At the r²SCAN level, Gd3Ni6Sn2 (space group Im-3m, cubic) shows a shear modulus of 43 GPa and a Young's modulus of 114 GPa.
At the r²SCAN level, CuNpRh2 (space group P4/mmm, tetragonal) shows a heat of formation of -0.49 eV/atom.
According to r²SCAN, Ir7La23Mg4 (space group P63mc, hexagonal) has a mean atomic volume of 30.8 Å³/atom.
According to a fit to the RPA's screening (on r2SCAN's bands), Cu2Al2Se3S (space group C2) has an inverse screening radius of 1.24 Å⁻¹.
According to DD-r2SCANH with spin-orbit coupling, BaGa2GeSe6 (space group P1, triclinic) has a theoretical E_gap of 3.02 eV. Experimentally, BaGa2GeSe6 (R3) has a band gap of 2.38 eV.
According to r2SCAN+rVV10, GaIn7Sb8 (space group F-43m, cubic) has an incompressibility of 47 GPa.
At the r²SCAN level, a (130) slab of CeRhZn2 (space group Cmcm, orthorhombic) shows a surface energy per unit area of 1.26 J m-2.
At the r²SCAN level, a neutral Mg vacancy (VMg) in In2MgTe4 (space group I-4, tetragonal) shows a total magnetic moment difference (cell with one vacancy minus perfect cell) of 2 Bohr magnetons.
At the r²SCAN level, a (131) slab of GaPSc2 (space group Cmcm, orthorhombic) shows a surface energy per unit area of 1.25 J m-2.
According to r2SCAN+rVV10, aluminate sodalite Al6Cd4O12Te has a magnetic moment per atom of 0.00 μ_B/atom.
At the r²SCAN level, the (102) surface of La2NbO5 (space group Pnma) (remark: perhaps lowered by a distortion) shows a surface energy per unit area of 0.70 J m-2.
According to the study of a defect (r2SCAN+rVV10, against HSE06's band edges), a substitutional Ge impurity at the Se site (GeSe) in HgMg2Se3 (space group Cc, monoclinic) has a formation energy of the defect with the Fermi level at mid-gap, under growth conditions that favour it of 2.83 eV.